DFT results

* SnGe in F-43m, (110) surface, 4.3 Å film, hydrogen-capped: GGA-PBE E$_{vac}$ − E$_{VBM}$ 5.0 eV
* PtSSe$_{5}$Sn$_{2}$ in Cm, atomically thin sheet, thickness of 2 layers: PBE+D3(BJ) (remark: doubtful) E$_{vac}$ − E$_{VBM}$ 5.7 eV
* BiI$_{6}$Sb, atomically thin sheet: LDA E$_{vac}$ − E$_{VBM}$ 6.3 eV
* S$_{5}$SeW$_{3}$ in Cm, atomically thin sheet, thickness of 2 layers: HSE06@PBE (remark: doubtful) E$_{vac}$ − E$_{VBM}$ 5.1 eV
* zinc blende HgSe(110) surface in F$\bar{4}$3m, 4.4 Å thin film: HSE E$_{vac}$ − E$_{VBM}$ 5.9 eV; vs experiment: HgSe (F-43m): ionisation energy = 5.8 eV (photoelectric threshold)
* Ge$_{2}$S$_{3}$Sn(11$\bar{2}$0) surface in P3m1, 5.8 Å thin film: LDA E$_{vac}$ − E$_{VBM}$ 4.9 eV
* MgO$_{2}$Sn(100) surface in P4/nmm, 6.2 Å thin film: PBE+D3 E$_{vac}$ − E$_{VBM}$ 5.5 eV
* ordered Sn$_{0.5}$Ge$_{0.5}$N(010) surface in Ima2, 11.5 Å thin film: GGA-PBEsol E$_{vac}$ − E$_{VBM}$ 4.5 eV
* Br$_{4}$PbSn in C2/m, atomically thin sheet, thickness of 2 layers: rev-vdW-DF2 E$_{vac}$ − E$_{VBM}$ 6.7 eV
* Al5P2As3 in I-4m2, (100) surface, 4.0 Å film: HSE E$_{vac}$ − E$_{VBM}$ 6.2 eV
* orthorhombic GeSe, atomically thin sheet, thickness of 2 layers: RPBE E$_{vac}$ − E$_{VBM}$ 4.6 eV; vs experiment: GeSe (orthorhombic (GeS-type, Pnma)): ionisation energy = 5.47 eV (photoemission)
* rutile (O$_{2}$Ti), (001) surface, 7.3 Å thin film: GGA-PBE E$_{vac}$ − E$_{VBM}$ 5.6 eV; vs experiment: ionisation energy = 7.36 eV (single crystal, (001) face, photoelectron spectroscopy)
* PdPtSe$_{4}$(001) surface in P2$_{1}$/c, 5.9 Å thin film: GGA-PBEsol E$_{vac}$ − E$_{VBM}$ 5.2 eV
* half-Heusler AuSnY(110) surface in F$\bar{4}$3m, 4.7 Å thin film: HSE E$_{vac}$ − E$_{VBM}$ 3.9 eV
* AlBN$_{2}$(010) surface in Cm, 4.1 Å thin film: LDA E$_{vac}$ − E$_{VBM}$ 5.1 eV
* InSe in R3m, sheet, 3 layers: LDA E$_{vac}$ − E$_{VBM}$ 5.6 eV
* Ge$_{2}$N$_{2}$O(110) surface in Cmc2$_{1}$, 4.9 Å thin film: HSE06@PBE E$_{vac}$ − E$_{VBM}$ 7.5 eV
* CsI$_{3}$(001) surface in Pnma, 5.2 Å thin film: HSE06@PBE E$_{vac}$ − E$_{VBM}$ 6.7 eV
* α-OPb, atomically thin sheet, thickness of 2 layers: PW91 E$_{vac}$ − E$_{VBM}$ 4.3 eV
* BiSbSe2Te in R3m, sheet, 2 layers: PBE+D3(BJ) E$_{vac}$ − E$_{VBM}$ 5.3 eV
* BiSb5Te9 in Cm, sheet, 2 layers: PBEsol+D3(BJ) E$_{vac}$ − E$_{VBM}$ 4.8 eV
* ordered In$_{0.5}$Ga$_{0.5}$P$_{0.5}$As$_{0.5}$(010) surface in Cm, 4.1 Å thin film: GGA-PBEsol E$_{vac}$ − E$_{VBM}$ 5.3 eV
* GeSb$_{2}$Te$_{4}$ in R3m, atomically thin sheet, 1 ML: LDA (remark: doubtful) E$_{vac}$ − E$_{VBM}$ 5.4 eV
* 3R-MoS2 in R3m, sheet, 5 layers: PBE+D3(BJ) (remark: doubtful) E$_{vac}$ − E$_{VBM}$ 5.3 eV; vs experiment: MoS2 (2H monolayer, P63/mmc): ionisation energy = 6.02 eV (monolayer, UPS)
* hexagonal La$_{2}$O$_{3}$(11$\bar{2}$0) surface, 3.9 Å thin film: GGA-PBEsol E$_{vac}$ − E$_{VBM}$ 4.1 eV
* FePTe$_{3}$, atomically thin sheet: GGA-PBE E$_{vac}$ − E$_{VBM}$ 4.7 eV
* wurtzite TeZn(10$\bar{1}$0) surface in P6$_{3}$mc, 11.1 Å thin film: GGA-PBE E$_{vac}$ − E$_{VBM}$ 5.1 eV; vs experiment: TeZn (cubic): ionisation energy = 5.76 eV (298 K, photoelectric threshold)
* ordered PbS$_{0.5}$Se$_{0.5}$(11$\bar{2}$0) surface in R$\bar{3}$m, 4.3 Å thin film: GGA-PBEsol E$_{vac}$ − E$_{VBM}$ 4.7 eV
* ordered In$_{0.5}$Al$_{0.5}$P$_{0.5}$As$_{0.5}$(11$\bar{2}$0) surface in R3m, 8.2 Å thin film: LAK E$_{vac}$ − E$_{VBM}$ 5.6 eV
* AlAs$_{3}$GaIn, film with its surfaces parallel to the (11$\bar{2}$0) planes, ~8 Å thick, indexed on the ordered crystal's axes, outermost As replaced by Sb: LDA E$_{vac}$ − E$_{VBM}$ 5.1 eV
* Ge$_{2}$Si(001) surface in C2/c, d$_{slab}$ = 6.5 Å, hydrogen termination: r²SCAN E$_{vac}$ − E$_{VBM}$ 4.8 eV
* Ga5As4Sb in Imm2, (010) surface, 10.2 Å film: GGA-PBE E$_{vac}$ − E$_{VBM}$ 4.5 eV